DFT results

At the BEEF-vdW level, OsBaO3 [Pm-3m] (under 8 GPa pressure) shows an atomic volume of 12.9 Å^3/atom.
At the PET-OMat-S (machine-learned potential) level, FeRe2MnB4 [Pm] shows an atomic volume of 9.2 Å^3/atom.
At the PET-OMat-S+D3(BJ) (machine-learned potential) level, gallium antimonide (ε_biax = -1.5% in the (110) plane) shows an atomic volume of 28.2 Å^3/atom.
At the DFT-LDA level, Si3C [P31m] shows an atomic volume of 14.4 Å^3/atom.
At the HSE06 hybrid DFT level, Cu3Ag2Ir [P2/m] shows an atomic volume of 14.1 Å^3/atom.
According to DFT (PBEsol), RuVAs [F-43m] has an atomic volume of 15.6 Å^3/atom.
At the PET-OMat-S (machine-learned potential) level, Al3BN2P2 [Cm] shows an atomic volume of 13.3 Å^3/atom.
According to r2SCAN meta-GGA, MgAs2P2 [P21/c] has an atomic volume of 21.7 Å^3/atom.
According to SevenNet-0 (machine-learned potential), titanium orthosilicate [I4_1/a] has an atomic volume of 9.1 Å^3/atom.
According to vdW-DF3-opt1, mercury selenide [Cmc2_1] has an atomic volume of 29.0 Å^3/atom. Experiment gives HgSe (F-43m) a volume of 27.98 Å³/atom (diffraction).
At the MACE-MPA-0 (machine-learned potential) level, CaLaRu2Sn2 [P4mm] shows an atomic volume of 25.0 Å^3/atom.
According to HSE06 hybrid DFT, ZnCaF5 [C2/c] has an atomic volume of 14.6 Å^3/atom.
At the r2SCAN+SOC level, ScCaSe2 [R-3m] shows an atomic volume of 22.8 Å^3/atom.
At the rigid-ion Morse (force field) level, SnZrFeLiO6 [R3] (remark: not the ground state) shows an atomic volume of 11.2 Å^3/atom.
At the HISS level, SnHgAg2S4 [I-42m] (+1% uniaxial strain parallel to [001]) shows an atomic volume of 24.6 Å^3/atom.
At the r2SCAN+D3(BJ) level, titanium monofluoride [R-3m] shows an atomic volume of 12.9 Å^3/atom.
At the r2SCAN+D3(BJ) level, methane [I-43m] (under 1.5 GPa pressure) (remark: doubtful: two programs disagree under rVV10) shows an atomic volume of 7.6 Å^3/atom.
According to MACE-MPA-0 (machine-learned potential), CaCdCu [P4/nmm] has an atomic volume of 23.5 Å^3/atom.
At the r2SCAN meta-GGA level, ordered RbAuSe0.5Te0.25S0.25 [Imm2] (under 4 GPa pressure) shows an atomic volume of 28.3 Å^3/atom.
At the HSE06 hybrid DFT level, PtAg3 [Pm-3m] (+1% uniaxial strain along [111]) shows an atomic volume of 16.9 Å^3/atom.
At the HSE06 hybrid DFT level, Sn2YAg [P4/mmm] shows an atomic volume of 23.5 Å^3/atom.
According to rSCAN, Ru3Al5 [P-6m2] has an atomic volume of 14.5 Å^3/atom.
At the HSE06+D3(BJ) level, GeBiSe3 [R-3] shows an atomic volume of 26.2 Å^3/atom.
According to WC, InY3S6 [R3] has an atomic volume of 23.9 Å^3/atom.